DFT-PBEsol gives B2 NiGa (-1% (110) biaxial strain) (remark: without LO-TO splitting) a highest-frequency Γ mode without LO–TO splitting of 233 cm⁻¹.

EAM (force field) predicts that Ta2Mo (P-3m1, No. 164) (remark: without LO-TO splitting) has a highest-frequency Γ mode without LO–TO splitting of 194 cm⁻¹.

MACE-MPA-0 (machine-learned potential) gives ScTaO4 (Cmc2_1, No. 36) (remark: without LO-TO splitting) a highest-frequency Γ mode without LO–TO splitting of 955 cm⁻¹.

DFT-PBEsol predicts that Li2AgPb (F-43m) (remark: without LO-TO splitting) has a highest-frequency Γ mode without LO–TO splitting of 318 cm⁻¹.

DFT-PBEsol gives zinc-blende InP (F-43m) (+2% uniaxial strain along [111], other dimensions held) (remark: without LO-TO splitting) a highest-frequency Γ mode without LO–TO splitting of 289 cm⁻¹. Experimentally, unstrained InP (zinc blende, F-43m) has a highest zone-centre phonon of 302 cm⁻¹ (confocal micro-Raman).

DFT-PBE predicts that Al3PAs2 (I-4m2, No. 119) (under uniaxial strain of +1.2% in the [001] direction) (remark: without LO-TO splitting) has a highest-frequency Γ mode without LO–TO splitting of 416 cm⁻¹.

DFT-PBEsol gives a sheet of As2Se3 (uniaxial strain εxx = -1.6%, x ∥ shortest lattice vector) (remark: without LO-TO splitting) a highest-frequency Γ mode without LO–TO splitting of 289 cm⁻¹.

DFT-PBE gives InGaAlAs3 (P3m1) (remark: without LO-TO splitting) a highest-frequency Γ mode without LO–TO splitting of 349 cm⁻¹.

PBE+D3(BJ) predicts that Al2PSb (R3m) (at 2 GPa) (remark: without LO-TO splitting) has a highest-frequency Γ mode without LO–TO splitting of 434 cm⁻¹.

PBE+D3(BJ) predicts that LaB2 (I4/mmm) (remark: without LO-TO splitting) has a highest-frequency Γ mode without LO–TO splitting of 1091 cm⁻¹.

DFT-PBEsol gives SbAlN2 (Pmc2_1, No. 26) (remark: without LO-TO splitting) a highest-frequency Γ mode without LO–TO splitting of 770 cm⁻¹.

MACE-MPA-0 (machine-learned potential) gives WVO4 (P2/c, No. 13) (remark: without LO-TO splitting) a highest-frequency Γ mode without LO–TO splitting of 680 cm⁻¹.

GFN1-xTB (tight binding) predicts that Al4P3As (Amm2, No. 38) (remark: without LO-TO splitting) has a highest-frequency Γ mode without LO–TO splitting of 385 cm⁻¹.

DFT-r2SCAN predicts that GaAl2AsSb2 (Imm2, No. 44) (at 6 GPa) (remark: without LO-TO splitting) has a highest-frequency Γ mode without LO–TO splitting of 392 cm⁻¹.

rev-vdW-DF2 gives Ga2Al2SbAs3 (P-4m2, No. 115) (remark: without LO-TO splitting) a highest-frequency Γ mode without LO–TO splitting of 361 cm⁻¹.

DFT-PBE gives Zn2AgAl (F-43m, No. 216) (remark: without LO-TO splitting) a highest-frequency Γ mode without LO–TO splitting of 182 cm⁻¹.

r²SCAN+rVV10 gives ZrGeTe (P4/nmm, No. 129) (under uniaxial strain of -2.4% in the [001] direction) (remark: without LO-TO splitting) a highest-frequency Γ mode without LO–TO splitting of 249 cm⁻¹.

DFT-PBEsol predicts that Sn3PtS7Se (R3m, No. 160) (remark: without LO-TO splitting) has a highest-frequency Γ mode without LO–TO splitting of 335 cm⁻¹.

MACE-MPA-0 (machine-learned potential) predicts that Al2InGaSe6 (R3) (remark: without LO-TO splitting) has a highest-frequency Γ mode without LO–TO splitting of 254 cm⁻¹.

DFT-PBE gives BiGaO3 (R-3c, No. 167) (remark: without LO-TO splitting) a highest-frequency Γ mode without LO–TO splitting of 643 cm⁻¹.

PET-OMat-S (machine-learned potential) predicts that HgZnS2 (R3m) (+3% biaxial strain in the (0001) plane) (remark: without LO-TO splitting) has a highest-frequency Γ mode without LO–TO splitting of 297 cm⁻¹.

PET-MAD-S 1.6+D3(BJ) (machine-learned potential) predicts that 2H delafossite CuInO2 (-1.6% (11-20) biaxial strain) (remark: without LO-TO splitting) has a highest-frequency Γ mode without LO–TO splitting of 754 cm⁻¹. Experimentally, unstrained CuInO2 (3-layer polytype, R-3m) has a highest zone-centre phonon of 678 cm⁻¹ (powder, Raman).

PET-OMat-S (machine-learned potential) predicts that SiGe (P-3m1, No. 164) (remark: without LO-TO splitting) has a highest-frequency Γ mode without LO–TO splitting of 471 cm⁻¹. Experiment gives Si0.5Ge0.5 (diamond-type random alloy, Fd-3m) a highest zone-centre phonon of 490 cm⁻¹ (film, 300 K, Raman scattering).

SevenNet-0 (machine-learned potential) gives YInN2 (C2/m) (remark: without LO-TO splitting) a highest-frequency Γ mode without LO–TO splitting of 547 cm⁻¹.

DFT-PBE predicts that AgO (P4_2/mmc, No. 131) (+1.6% (001) biaxial strain, out-of-plane dimension fixed) (remark: without LO-TO splitting) has a highest-frequency Γ mode without LO–TO splitting of 421 cm⁻¹.

DFT-PBEsol gives NaSnIBr2 (P4/mmm) (remark: without LO-TO splitting) a highest-frequency Γ mode without LO–TO splitting of 108 cm⁻¹.

DFT-PBEsol gives KLiTa2O6 (R3, No. 146) (-0.75% (0001) biaxial strain) (remark: without LO-TO splitting) a highest-frequency Γ mode without LO–TO splitting of 939 cm⁻¹.

DFT-PBEsol gives LaAgOSe (P3m1, No. 156) (using the LaAgOTe cell parameters) (remark: without LO-TO splitting) a highest-frequency Γ mode without LO–TO splitting of 279 cm⁻¹.

PET-OMAD-S (machine-learned potential) gives HfSiGe2 (P3m1, No. 156) (remark: doubtful: it relaxed to a cell whose proportions differ from the given one's by over 8%; without LO-TO splitting) a highest-frequency Γ mode without LO–TO splitting of 350 cm⁻¹.

PET-OMat-S (machine-learned potential) predicts that Sr2VNbO6 (P4/mmm, No. 123) (remark: without LO-TO splitting) has a highest-frequency Γ mode without LO–TO splitting of 762 cm⁻¹.

DFT-PBE gives Si2GeSn (Pmm2, No. 25) (+3% (001) biaxial strain) (remark: without LO-TO splitting) a highest-frequency Γ mode without LO–TO splitting of 400 cm⁻¹.

PET-OMat-S (machine-learned potential) predicts that KLuHf2Se6 (Amm2) (remark: without LO-TO splitting) has a highest-frequency Γ mode without LO–TO splitting of 253 cm⁻¹.